Computed values

The (100) surface of Zr2MoGe2 in P4/mbm (6.8 Å film) was studied in rev-vdW-DF2 (remark: doubtful: it includes the strain energy of another functional's geometry), where its surface energy γ equals 2.32 J/m². B4C2SeS in I-4 was studied in LAK, where its optical transition energy (median) equals 7.667 eV and its mixing energy relative to B2CS and B2CSe in the I-42d structure equals 15.42 meV per atom. Within DFT-r2SCAN, a neutral nitrogen self-interstitial in hafnium titanium niobium nitride (HfTi5Nb2N8) in I4/mmm, #139 (32-atom simulation cell) is found to have a density of states within about 0.4 eV of the Fermi energy of 0.394 states/eV per atom. Within DFT-PBEsol, Bi substituting for Al in Al6Ge5 in R-3c (1 in 24) is found to have a substitutional energy of 1.32 eV. A (100)-oriented surface of cesium lead fluoride (CsPb2F5) in I4/mmm, #139 (slab thickness = 7.1 Å) was studied in HSEsol (remark: doubtful: the cell's symmetry or starting geometry may have kept it from a lower structure), where its calculated Eg (direct) equals 3.365 eV. Within DFT-HSE06, a (110)-oriented surface of cobalt aluminum silicide (Co2AlSi) in Fm-3m, #225 (slab thickness = 7.9 Å) is found to have a density of states within about 0.2 eV of the Fermi energy of 0.319 states/eV per atom, a spin polarization ratio near the Fermi energy of 10.88 % and a largest on-site spin moment of 1.165 μ_B. Within r2SCAN+SOC, a (110)-oriented surface of IrRhZnAl intermetallic in F-43m, #216 (slab thickness = 6.3 Å) is found to have a surface energy γ of 2.19 J/m². vanadium aluminum oxide (VAlO3) in P2_1/m, #11 was studied in HISS (remark: not the ground state; doubtful), where its effective mass of electrons equals 4.24 m0. lanthanum iron tin nitride (LaFeSnN) in P4/nmm, #129 was studied in PBEsol+DMFT, where its largest lasting magnetic moment of any d shell in the paramagnetic regime equals 1.895 μ_B, its largest instantaneous d-shell magnetic moment equals 2.325 μ_B and its effective mass enhancement equals 4.654. The (001) surface of NiGe4 in P4/nbm (10.4 Å film) was studied in DFT-PBEsol, where its density of states within about 0.2 eV of the Fermi energy equals 0.357 states/eV per atom. Within DFT-HSE06, a (110)-oriented surface of Ca5RhPd4 intermetallic in P4/mmm, #123 (slab thickness = 9.9 Å) (remark: doubtful: it includes the strain energy of another functional's geometry) is found to have a surface energy γ of 0.80 J/m². Within DFT-r2SCAN, a (110)-oriented surface of Ru2Al3 intermetallic in I4/mmm, #139 (slab thickness = 4.3 Å) is found to have an average nearest-neighbor distance of 2.536 angstrom, a film thickness measured between the outermost atomic centers of 2.267 angstrom and a smallest interatomic separation of 2.534 angstrom. Within DFT-r2SCAN, tellurium at the bismuth position (site 2 of 2) in strontium bismuth oxide (SrBiO3) in C2/c, #15 (1 in every 8 substituted) is found to have a calculated width of the largest electronic gap close to EF of 0.873 eV and a calculated energy gap between occupied and unoccupied states of 0.000 eV. Within PET-OMAD-S (machine-learned potential), Ba2Sr2Zn intermetallic in I4/mmm, #139 is found to have a K0 of 13 GPa. Within optPBE-vdW, a neutral bismuth antisite on the molybdenum site (5-fold site) in copper bismuth molybdenum oxide (CuBiMo2O8) in P1, #1 (36-atom simulation cell) (remark: doubtful: the moment doesn't fit the electron count, so bands are partly filled on this k-mesh) is found to have a net spin magnetic moment per cell of 1.739 μ_B and a largest on-site spin moment of 0.442 μ_B. Within DFT-PBEsol, CaLaN4 in C2 is found to have a density of states within about 0.4 eV of the Fermi energy of 0.447 states/eV per atom. Within r2SCAN+SOC, Pt6NbAl8 intermetallic in Cm, #8 (closely spaced dopants) is found to have a density of states within about 0.4 eV of the Fermi energy of 0.314 states/eV per atom. Within r2SCAN+rVV10, Pb4S2SeTe in Pm is found to have an a-axis lattice constant of 4.391 angstrom, a unit cell dimension b of 4.338 angstrom and a lattice constant c of 12.35 angstrom. Gallium at the platinum position in Fe6CoPt intermetallic in I4/mmm, #139 (1 in every 4 substituted) was studied in DFT-PBEsol, where its a-axis lattice constant equals 5.726 angstrom, its lattice constant c equals 5.723 angstrom, its avg. dopant–NN distance (8 neighbors) equals 2.451 angstrom and its ΔV/V (per-atom volumes) equals -1.069 %. Magnesium at the lithium position in lithium oxide (LiO) in C2/m, #12 (1 in every 24 substituted) was studied in DFT-HSE06, where its calculated width of the largest electronic gap close to EF equals 3.182 eV, its calculated energy gap between occupied and unoccupied states equals 3.182 eV, its net spin magnetic moment per cell equals 1 μ_B and its largest on-site spin moment equals 0.496 μ_B. As measured, undoped LiO (P63/mmc) has an optical gap of 3.0 eV (powder, 295 K, UV/Vis diffuse reflectance). Ba2In6Sn intermetallic in P-3m1, #164 was studied in DFT-HSE06, where its density of states within about 0.2 eV of the Fermi energy equals 0.434 states/eV per atom. A (11-20)-oriented surface of lanthanum palladium silver germanide (La2PdAgGe2) in P-6m2, #187 (slab thickness = 8.8 Å) was studied in DFT-HSE06 (remark: doubtful: it includes the strain energy of another functional's geometry), where its surface energy γ equals 1.19 J/m². Within DFT-r2SCAN, barium indium oxide (Ba4In2O) in P2_1/m, #11 is found to have a density of states within about 0.4 eV of the Fermi energy of 0.724 states/eV per atom. A (110)-oriented surface of HfIrCoIn intermetallic in F-43m, #216 (slab thickness = 6.7 Å) was studied in DFT-r2SCAN (remark: doubtful), where its work function φ equals 4.35 eV.